First-principles data

crystal	symmetry	system	functional	result	measured
tetragonal ScCaSe2	P4/mmm	in the CaYSe2 lattice	r²SCAN	mean distance to the closest neighbouring atom 2.909 Å; average nearest-neighbor distance at the 6-coordinate Sc site 2.911 Å	-
tetragonal potassium tetrachloroplatinate(II)	P4/mmm	-	PET-MAD-S 1.6 (machine-learned potential)	enthalpy of formation -1.60 eV atom⁻¹	formation enthalpy -1059 kJ/mol, or -1.568 eV/atom (tetragonal)
tetragonal CrVMoTaC2	P4mm	-	optB88-vdW	density of electronic states g(E) within roughly 0.2 eV on either side of the Fermi level 0.551 states/eV per atom	-
rhombohedral ordered Ge0.6Si0.4	R-3m	biaxially strained by +4.5% in the (0001) plane	LDA	atomic volume 22.4 Å³ per atom	-
Mg2EuAs2	P-3m1	-1.5% biaxial strain in the (0001) plane	CHGNet 0.3.0 (machine-learned potential)	minimum optical phonon frequency ω_min at the Γ point (imaginary modes negative) 72.39 cm-1	-
orthorhombic AlCuMo	Imma	-	r²SCAN	density of electronic states g(E) within roughly 0.2 eV on either side of the Fermi level 0.408 states/eV per atom; intraband plasma frequency ωp (isotropic average) 3.299 eV; ρ0λ averaged over transport directions 18.48 10⁻¹⁶ Ω m²	-
tetragonal TiVCN	P4/nmm	-	r²SCAN	enthalpy of formation -1.26 eV atom⁻¹	-
Mg2CdZn3S6	P3m1	-	r²SCAN0	calculated energy band gap 4.12 eV	-
ZnIn2Te4	I-4	-	B3LYP	calculated energy band gap 1.97 eV	band gap 1.4 eV (indirect, photoconductivity)
rhombohedral Au2NiSr	R3m	-	r²SCAN	density of electronic states g(E) within roughly 0.2 eV on either side of the Fermi level 0.515 states/eV per atom; average electron speed at the Fermi level 5.419 10⁵ m/s	-
LaYAuZn	P4mm	-	N12	density of electronic states g(E) within roughly 0.2 eV on either side of the Fermi level 0.884 states/eV per atom; average electron speed at the Fermi level 2.968 10⁵ m/s; GH 30.81 GPa; VRH Young's modulus 79.93 GPa; C11 95.52 GPa; C12 51.13 GPa	-
Mn2N	P63/mmc	+2.4% biaxial strain in the (0001) plane	HSE	minimum optical phonon frequency ω_min at the Γ point (imaginary modes negative) 165.3 cm-1	-
YHfRu2	P4/mmm	-	HSE	density of electronic states g(E) within roughly 0.4 eV on either side of the Fermi level 0.339 states/eV per atom; highest phonon frequency at q = 0 for the cell used in the calculation 222.8 cm-1	-
tetragonal ordered Ge0.75Si0.25	P-4m2	-	Tersoff (force field)	atomic volume 21.9 Å³ per atom	-
hexagonal silicon carbide	P-6m2	uniaxial strain ε = +0.5% along [11-20]	vdW-DF3-opt1	atomic volume 13.7 Å³ per atom	unstrained SiC (R3m): volume 10.33 Å³/atom (diffraction)
ZnSb2Se	R3m	-	HISS+SOC	calculated minimum vertical band gap 0.993 eV	-